Simulation summary

Compound; Symmetry; System; Method; Remark; Result; lab value
Cd₅S₅SeZn; P3m1; -; LAK; -; directionally averaged hole effective mass (harmonic mean) 0.510 m_e; -
BiGeS₄Sb; -; atomically thin sheet, in-plane εxx = εyy = +2%; HSE06@PBE; doubtful; conduction band minimum below the vacuum level 5.10 eV; -
tetragonal O₃PbTi; P4mm; +0.8% isotropic strain within the (001) plane; PBEsol; -; calculated minimum direct energy gap 2.000 eV; -
Zr2NbN3; P-3m1; -; PBEsol; -; average volume per atom 11.3 Å³ per atom; -
indium gallium arsenide InGaAs₂; Cm; ordered, space group Cm, 44% unlike pairs; r2SCAN; -; calculated E_gap 0.15 eV; Ga0.5In0.5As (alloy, F-43m): band gap 0.72 eV (polycrystal, 300 K, direct, n = 5e16 to 2.5e18 cm-3, photoconductivity)
Pt; Fm3̄m; at 6 GPa; SCAN; -; average volume per atom 14.6 Å³ per atom; Pt (Fm-3m) at ambient pressure: volume 15.09 Å³/atom (diffraction)
Al₄AsP₂Sb; P4̄2m; -; GFN1-xTB (tight binding); -; bulk modulus B 61 GPa; -
Al₈S₃Se₅; Pm; +2.4% isotropic strain within the (001) plane; PBE+D3(BJ); -; "directionally averaged hole effective mass (harmonic mean) 0.465 m_e; E_strained − E_unstrained 9.578 meV atom⁻¹; mean in-plane stress σ∥ (positive = tensile) 2.625 GPa"; -
LaGaGe; I41md; -; r2SCAN; -; ΔHf -0.85 eV atom⁻¹; -
calcium titanium oxide CaTiO₃; Imma; -; rigid-ion Morse (force field); -; average volume per atom 11.3 Å³ per atom; CaTiO3 (Pnma): volume 11.18 Å³/atom (diffraction)
wurtzite GaN; -; -; GW (G0W0@LDA); -; calculated E_gap 2.93 eV; band gap 3.44 eV (direct)
B2NAs; P3m1; on the lattice of B2NP; PBE; -; "mean distance to the closest neighbouring atom 1.676 Å; average distance from the As site to its 4 nearest neighbors 1.919 Å"; -